DFT-r2SCAN run on NiPt₂Ge₂ (space group P4/mbm), under an applied pressure of 5 GPa finished: crystallographic density D_x = 13.59 g/cm³, ⟨d_NN⟩ = 2.480 angstrom, ⟨d_NN⟩ (Pt site, 13-fold coordination) = 2.857 angstrom
DFT-r2SCAN run on SrCo2O3 (space group Cmmm) finished: crystallographic density D_x = 5.377 g/cm³, ⟨d_NN⟩ = 1.985 angstrom, cell parameter a = 3.852 angstrom, b = 11.39 angstrom, length of lattice vector c = 3.568 angstrom, ⟨d_NN⟩ (Co site, 4-fold coordination) = 1.895 angstrom
DFT-r2SCAN run on Mg6ZnAl (space group Cmmm), Cmmm order finished: crystallographic density D_x = 2.458 g/cm³, ⟨d_NN⟩ = 3.037 angstrom, cell parameter a = 6.122 angstrom, b = 18.25 angstrom, length of lattice vector c = 8.642 angstrom
DFT-r2SCAN run on Zr12Al5TlN6 (space group P-62m) finished: crystallographic density D_x = 6.323 g/cm³, ⟨d_NN⟩ = 2.446 angstrom, cell parameter a = 5.634 angstrom, length of lattice vector c = 14.50 angstrom, ⟨d_NN⟩ (Tl site, 12-fold coordination) = 3.151 angstrom
HSE06+D3 run on C₁₀H₆Br₂N₂O₄ (space group P1̄) finished: crystallographic density D_x = 2.053 g/cm³, ⟨d_NN⟩ = 1.223 angstrom, cell parameter a = 5.183 angstrom, b = 5.837 angstrom, length of lattice vector c = 10.51 angstrom, average distance from the Br site to the atoms in its nearest-neighbour shell = 1.869 angstrom
DFT-r2SCAN run on MgFe₂Pd₉ (space group I4/mmm), I4/mmm atomic arrangement with 67% mixed pairs finished: crystallographic density D_x = 10.35 g/cm³, ⟨d_NN⟩ = 2.724 angstrom, cell parameter a = 5.494 angstrom, length of lattice vector c = 23.26 angstrom
DFT-PBEsol run on NaCuFeTeSe (space group P3m1) finished: crystallographic density D_x = 5.510 g/cm³, ⟨d_NN⟩ = 2.595 angstrom, cell parameter a = 4.013 angstrom, length of lattice vector c = 22.62 angstrom, average distance from the Fe site to the atoms in its nearest-neighbour shell = 2.595 angstrom
DFT-r2SCAN run on Pt₅Ru (space group Cmmm) finished: crystallographic density D_x = 19.82 g/cm³, ⟨d_NN⟩ = 2.745 angstrom, cell parameter a = 3.899 angstrom, b = 11.82 angstrom, length of lattice vector c = 3.912 angstrom, ⟨d_NN⟩ (Ru site, 12-fold coordination) = 2.752 angstrom
DFT-r2SCAN run on WNi₄ (space group I4/m) finished: crystallographic density D_x = 12.24 g/cm³, ⟨d_NN⟩ = 2.509 angstrom, cell parameter a = 5.684 angstrom, length of lattice vector c = 3.515 angstrom, ⟨d_NN⟩ (Ni site, 12-fold coordination) = 2.523 angstrom; vs observed: a = 5.74, c = 3.56 Å (D1a)
DFT-r2SCAN run on Cu₂HgTiSeTe₃ (space group Cm) finished: crystallographic density D_x = 6.321 g/cm³, ⟨d_NN⟩ = 2.525 angstrom, cell parameter a = 8.569 angstrom, b = 8.549 angstrom, length of lattice vector c = 7.365 angstrom, interaxial angle β in the conventional cell = 125.4 °
DFT-r2SCAN run on HfFeRhIn (space group F-43m) finished: crystallographic density D_x = 11.93 g/cm³, ⟨d_NN⟩ = 2.734 angstrom, cell parameter a = 6.314 angstrom, ⟨d_NN⟩ (In site, 8-fold coordination) = 2.734 angstrom
DFT-HSE06 run on Mg3P2 (space group C2/m) finished: crystallographic density D_x = 2.256 g/cm³, ⟨d_NN⟩ = 2.527 angstrom, cell parameter a = 15.71 angstrom, b = 3.986 angstrom, length of lattice vector c = 9.671 angstrom, interaxial angle β in the conventional cell = 100.6 °; vs observed: Mg3P2 (Ia-3): density = 2.05 g/cm³
r2SCAN+rVV10 run on In₈Se₃ (space group R3̄m) finished: crystallographic density D_x = 6.680 g/cm³, ⟨d_NN⟩ = 2.957 angstrom, cell parameter a = 3.999 angstrom, length of lattice vector c = 62.21 angstrom, average distance from the In site to the atoms in its nearest-neighbour shell = 2.986 angstrom
r2SCAN+D3(BJ) run on CTe₂ (space group P4₂/mnm), under an applied pressure of 1.5 GPa finished: crystallographic density D_x = 4.653 g/cm³, ⟨d_NN⟩ = 1.902 angstrom, average distance from the Te site to the atoms in its nearest-neighbour shell = 1.902 angstrom
DFT-r2SCAN run on stillwellite-type PbBPO₅ finished: crystallographic density D_x = 5.742 g/cm³, ⟨d_NN⟩ = 1.618 angstrom, cell parameter a = 6.921 angstrom, length of lattice vector c = 6.881 angstrom, ⟨d_NN⟩ (Pb site, 10-fold coordination) = 2.745 angstrom; vs observed: a = 6.91, c = 6.871 Å (X-ray diffraction)
r2SCAN+D3(BJ) run on Hf₃ZrS₄Se₄ (space group P3̄m1) finished: crystallographic density D_x = 6.245 g/cm³, ⟨d_NN⟩ = 2.605 angstrom, cell parameter a = 3.691 angstrom, length of lattice vector c = 24.13 angstrom, ⟨d_NN⟩ (Zr site, 6-fold coordination) = 2.670 angstrom
DFT-PBEsol run on Mg₃ZnSe₂Te₂ (space group R3m) finished: crystallographic density D_x = 4.041 g/cm³, ⟨d_NN⟩ = 2.599 angstrom, cell parameter a = 4.309 angstrom, length of lattice vector c = 42.28 angstrom, ⟨d_NN⟩ (Mg site, 4-fold coordination) = 2.645 angstrom
DFT-PBEsol run on MnPdNi₆ (space group P6̄m2) finished: crystallographic density D_x = 9.486 g/cm³, ⟨d_NN⟩ = 2.477 angstrom, cell parameter a = 5.036 angstrom, length of lattice vector c = 4.093 angstrom, ⟨d_NN⟩ (Mn site, 12-fold coordination) = 2.523 angstrom
DFT-r2SCAN run on CuPt4Ni3 (space group I4/mmm) finished: crystallographic density D_x = 16.02 g/cm³, ⟨d_NN⟩ = 2.615 angstrom, cell parameter a = 3.850 angstrom, length of lattice vector c = 14.26 angstrom, ⟨d_NN⟩ (Cu site, 12-fold coordination) = 2.665 angstrom
DFT-r2SCAN run on ScInSi₂ (space group P3̄m1) finished: crystallographic density D_x = 4.507 g/cm³, ⟨d_NN⟩ = 2.624 angstrom, cell parameter a = 4.170 angstrom, length of lattice vector c = 10.56 angstrom, ⟨d_NN⟩ (In site, 4-fold coordination) = 2.719 angstrom
DFT-r2SCAN run on RuSn₂ (space group Fm3̄m) finished: crystallographic density D_x = 8.835 g/cm³, ⟨d_NN⟩ = 2.744 angstrom, cell parameter a = 6.337 angstrom, ⟨d_NN⟩ (Ru site, 8-fold coordination) = 2.744 angstrom
DFT-HSE06 run on Ba₂Zn₂PBiO (space group Cm) finished: crystallographic density D_x = 6.395 g/cm³, ⟨d_NN⟩ = 2.443 angstrom, cell parameter a = 12.51 angstrom, b = 4.231 angstrom, length of lattice vector c = 7.702 angstrom, interaxial angle β in the conventional cell = 122.6 °
r2SCAN+rVV10 run on TlF (space group Cmcm) finished: crystallographic density D_x = 8.566 g/cm³, ⟨d_NN⟩ = 2.436 angstrom, cell parameter a = 3.614 angstrom, b = 12.96 angstrom, length of lattice vector c = 3.699 angstrom, minimum distance from Tl to any other atom = 2.436 angstrom; vs observed: TlF (Pbcm): density = 8.23 g/cm³ (277 K)
DFT-r2SCAN run on Ba2IrPdIn4 (space group Amm2) finished: crystallographic density D_x = 8.005 g/cm³, ⟨d_NN⟩ = 2.886 angstrom, cell parameter a = 8.048 angstrom, b = 4.548 angstrom, ⟨d_NN⟩ (Pd site, 9-fold coordination) = 3.021 angstrom